magnesium titanate (space group P4mm), under 10 GPa pressure by DFT-LDA → calculated smallest direct gap 3.107 eV [measured: MgTiO3 (R-3) at ambient pressure: band gap = 3.7 eV (298 K)]
hexagonal gallium nitride by DFT (PBE) → volume 11.8 Å³/atom [measured: volume = 11.52 Å³/atom (diffraction)]
NaAgTa₂O₆ (space group R3) by DFT (PBEsol) → calculated smallest direct gap 1.955 eV
AlGaB₂N₄ (space group Amm2), +1% uniaxial strain parallel to [001] by PW91 → electron effective mass 0.48 m_e
niobium phosphide (space group I4₁md), -2% uniaxial strain parallel to [001] by DFT (PBEsol) → energy relative to the unstrained cell 4.766 meV/atom, uniaxial stress, positive in tension -4.523 GPa
ScVTe₄ (space group P6̄m2) by PBE+D3(BJ) → magnetic moment 0.16 μB/atom
Hg₆S₂SeTe₃ (space group Cm) by DFT-LDA → volume 29.5 Å³/atom
LaRu3Si2 (space group P6/mmm) by LAK → calculated band gap 0.00 eV [measured: LaRu3Si2 (phase not stated): band gap = 0 eV (a metal, no gap)]
Na5Cl3Br2 (space group Immm), on the lattice of Ag5Cl3Br2 by DFT (PBE) → electron effective mass 0.35 m_e
RuCo (space group P3m1), +1% (0001) biaxial strain by DFT (PBEsol) → magnetic moment 0.55 μB/atom
2H-tungsten ditelluride (space group P6₃/mmc) by GW (G0W0@LDA) → calculated band gap 1.13 eV [measured: WTe2 (1T', 6-layer polytype): band gap = 0.06 eV (quantum spin Hall monolayer on bilayer graphene/6H-SiC, ARPES)]
lithium peroxide (space group P6̄2m) by DFT (PBE) → hole mass (harmonic mean over directions) 1.533 m_e
CoNiGeSi (space group P21/m) by DFT (PBEsol) → formation energy -0.47 eV/atom
Lu₄Co₃Al₁₆ (space group P4/mmm) by DFT (PBE) → lattice constant a 5.975 Å, lattice constant c 11.05 Å
MoPdGe (space group P4/nmm) by PET-MAD-S 1.6 (machine-learned potential) → bulk modulus 167 GPa
ordered Ge₀.₂₅Si₀.₇₅O₂ (space group P312), 38% unlike-species pairs, P312 ordering by SevenNet-0+D3(BJ) (machine-learned potential) → energy relative to the P3 order -0.708 meV/atom
Co₂Ag₃Al (space group P2/m) by DFT (PBE) → density of states within about 0.2 eV of the Fermi level 0.991 states/eV per atom, spin polarisation near the Fermi level -61.37 %, largest spin moment on one atom 1.089 μB
CeRu₂Si₂ (space group I4/mmm), -0.5% (001) biaxial strain by DFT (PBE) → volume 17.1 Å³/atom [measured: unstrained CeRu2Si2 (I4/mmm): volume = 17.15 Å³/atom (diffraction)]
TaVMoO8 (space group Cm), -2.25% biaxial strain in the (010) plane by MACE-MPA-0 (machine-learned potential) → volume 13.5 Å³/atom
HfTaC₂ (space group R3̄m), -1% (0001) biaxial strain by DFT (PBE) → lattice constant a 3.191 Å, lattice constant c 31.77 Å, density 13.64 g/cm³, mean distance to the nearest neighbour 2.257 Å, shortest distance from Hf to its first shell of neighbours 2.284 Å, longest distance from Hf to its first shell of neighbours 2.307 Å [measured: unstrained Ta0.5Hf0.5C (alloy, rock salt, Fm-3m): density = 13.6 g/cm³ (X-ray diffraction)]
ordered NbAs₀.₅P₀.₅ (space group Imm2), +0.5% uniaxial strain parallel to [100] by DFT (PBE) (remark: doubtful) → density of states within about 0.2 eV of the Fermi level 0.182 states/eV per atom
CdMnSSe (space group P3m1), antiferromagnetic order between adjacent (0001) planes by HSE06 hybrid DFT → magnetic moment 0.00 μB/atom
Pb₂Zn₂S₃Se (space group P3m1) by WC (remark: doubtful: it includes the strain energy of another functional's geometry) → formation energy -0.49 eV/atom
In₄Te₂SeS (space group P3m1), -0.5% (0001) biaxial strain by PBE+D3(BJ) → calculated smallest direct gap 0.165 eV
IrPdSi₂ (space group P2₁/m) by SCAN (remark: doubtful: it includes the strain energy of another functional's geometry) → formation energy -0.72 eV/atom
W₂TeO₉ (space group Cmmm), strained +1.5% in shear between [100] and [001] by WC → hole mass (harmonic mean over directions) 1.768 m_e
double perovskite strontium zinc tungstate (space group P2₁/c), -0.75% uniaxial strain parallel to [010] by optB88-vdW (remark: doubtful) → hole mass (harmonic mean over directions) 0.852 m_e
NaCl-type potassium bromide by HSE06@PBE → calculated smallest direct gap 5.586 eV [measured: band gap = 7.4 eV]
wurtzite cadmium telluride by DFT (PBE) → volume 36.3 Å³/atom [measured: CdTe (F-43m): volume = 34.01 Å³/atom (diffraction)]
ordered Ta₀.₅Nb₀.₅N (space group Imm2) by MACE-MPA-0 (machine-learned potential) → formation energy -0.99 eV/atom
ordered MgTe₀.₇₅Se₀.₂₅ (space group P4̄3m) by PET-OMAD-S (machine-learned potential) → formation energy -0.91 eV/atom
Zn₄GeSi₃As₈ (space group P4̄) by DFT-LDA → volume 21.1 Å³/atom